Computed values

La2YAl3O9 (lanthanum yttrium aluminum oxide) (P-3m1, trigonal), +0.8% uniaxial strain along [11-20]; PBE; directionally averaged hole effective mass (harmonic mean) 0.865 m0; strain-induced change in total energy 0.708 meV/atom; tension-positive uniaxial stress 2.593 GPa
cobalt blue (CoAl2O4); LDA; largest single-site spin moment (m_max) 2.600 Bohr magnetons [measured: ordered moment = 1.9 μB (spinel, for Co, 3 K, neutron powder diffraction)]
SnSiO4 (Pc, monoclinic), +1% biaxial strain in the (001) plane; TPSS; atomic volume 16 Å3/atom
In3GaSe3S (P3m1), -4.5% biaxial strain in the (0001) plane, other dimensions held; PET-OMat-S+D3(BJ) (machine-learned potential) (remark: without LO-TO splitting); top zone-centre optical mode 301 1/cm
Ta2MoRu3Si3 (Amm2); PET-OMAD-S (machine-learned potential); atomic volume 14 Å3/atom
SiSn (P-6m2, hexagonal); PBE (remark: doubtful); polycrystalline shear modulus in the Voigt-Reuss-Hill approximation 36.02 GPa; Young's modulus E in the Hill approximation 88.74 GPa; elastic modulus C11 110.8 GPa; elastic modulus C12 32.39 GPa; elastic modulus C13 20.48 GPa; elastic modulus C33 128.4 GPa
intermetallic Sc2Nb2AuAg (P1, triclinic), Cm order; PBE; atomic volume 19 Å3/atom
HfSi (hafnium silicide) (Cmmm, orthorhombic); MACE-MPA-0 (machine-learned potential) (remark: without LO-TO splitting); top zone-centre optical mode 307 1/cm